Computed values

[r²SCAN+rVV10] Cs₂NiVS₄ (C2/c): b-axis electron effective mass = 7.6 m₀, electron effective mass m_e* at 20° from the (001) normal = 12 m₀, electron m* at 20° relative to the a axis = 20 m₀
[r²SCAN] SrZnOS (Cmc2₁): stiffness coefficient c11 = 122 GPa, stiffness coefficient c12 = 53.2 GPa, stiffness coefficient c13 = 25.5 GPa, stiffness coefficient c22 = 94.5 GPa, stiffness coefficient c23 = 37.2 GPa, stiffness coefficient c33 = 148 GPa
[r²SCAN] Ca₂LaRuO₆ (P1̄): maximum sphere-projected spin moment = 1.60 Bohr magnetons
[r²SCAN] CaPt₂Ga₂ (I4/mmm): calculated E_g^SOC = 0.00 eV
[r²SCAN] Na₃CeF₇ (Cm): average volume per atom = 14.9 A^3/atom
[r²SCAN] ScNiPt₂ (P4/mmm): logarithmic derivative of the magnetic moment with respect to volume = 1.17, hydrostatic bulk modulus = 197 GPa
[r²SCAN] BaSr₂Ca₂F₁₀ (I4/mmm): m_e* = 0.98 m₀
[r²SCAN+rVV10] C₁₄H₁₄CuN₄O₈ (P1̄): hole effective mass m_h* at 11° from [010] = 5.0 m₀, m_h* (10° from c) = 15 m₀
[r²SCAN+rVV10] K₃NaZr₂Te₆ (C2/m): stiffness coefficient c46 = 8.0 GPa
[r²SCAN] CaSc2Ru (P4/mmm): imaginary part of the interband dielectric function at 3 eV = 9.9, imaginary part of the interband dielectric function at 5 eV = 6.3
[r²SCAN+rVV10] C₁₆H₂₄N₆O₈ (P1̄): m_e* = 9.40 m₀
[r²SCAN+rVV10] Ba2CuAgSb2 (P-6m2): shear modulus G = 31.5 GPa, Young modulus = 77.6 GPa, Poisson's ratio = 0.23, density ρ = 6.35 g/cm^3, hydrostatic bulk modulus = 46.6 GPa, elastic anisotropy index Aᵁ = 0.21
[r²SCAN] La₂Ni₄InSb₃ (P4̄m2): Bader partial charge averaged over La sites = 1.53 e, Bader partial charge averaged over Ni sites = -0.45 e, Bader partial charge averaged over In sites = 0.10 e, Bader partial charge averaged over Sb sites = -0.46 e
[r²SCAN+U] LiEuSb (Pnma): average europium spin moment with its induced spin polarisation included = 6.98 Bohr magnetons
[r²SCAN] PbCuAsS₃ (Pmn2₁): compression modulus = 31 GPa
[r²SCAN] Ti₅IrPd₄ (P4/mmm): Ti-3d N(E_F) per eV per Ti atom = 1.20, Ir-5d N(E_F) per eV per Ir atom = 0.27, Pd-4d N(E_F) per eV per Pd atom = 0.25
[r²SCAN+U] SrTi₁₁O₂₀ (P1̄): shear modulus G = 76.9 GPa, Young modulus = 197 GPa, Poisson's ratio = 0.28, density ρ = 4.34 g/cm^3, hydrostatic bulk modulus = 150 GPa, elastic anisotropy index Aᵁ = 0.28
[r²SCAN] Rb3Cu8Se6 (C2/m): average volume per atom = 21.2 A^3/atom; vs measured: volume 21.53 Å³/atom (diffraction)
[r²SCAN] BaSrPdO₃ (Imm2): mean Bader atomic volume of barium = 22.4 Å³, mean Bader atomic volume of strontium = 17.1 Å³, mean Bader atomic volume of palladium = 16.9 Å³, mean Bader atomic volume of oxygen = 13.8 Å³
[r²SCAN+U] Sr2DyMoO6 (P21/c): density-of-states mass of conduction electrons = 0.99 m₀, effective density of states for electrons at room temperature = 2.5e+19 cm⁻³, ΔE to next CB (same spin) = 0.00 eV, exchange splitting between the conduction band minima of the two spin channels = 0.54 eV, hole effective mass = 3.7 m₀, hole density-of-states effective mass = 3.0 m₀
[r²SCAN] AgZn₈Ga₂ (C2/m): energy width ΔE of the hyperbolic window = 0.00 eV, average interband dielectric loss factor ε″ over the 800–2500 nm band = 72
[r²SCAN] La₁₁Fe₄Ge₆ (C2/m): total magnetic moment per atom = 0.10 Bohr magnetons per atom
[r²SCAN] ScNi₄Zn₈ (I4/mmm): small-sphere absorption in water over the 400–700 nm range = 15 μm²/μm³, small-sphere absorption in water over the 700–1350 nm range = 5.7 μm²/μm³
[r²SCAN+rVV10] Cs₂AgYI₆ (Fm3̄m): frequency of the uppermost I NQR line = 109 MHz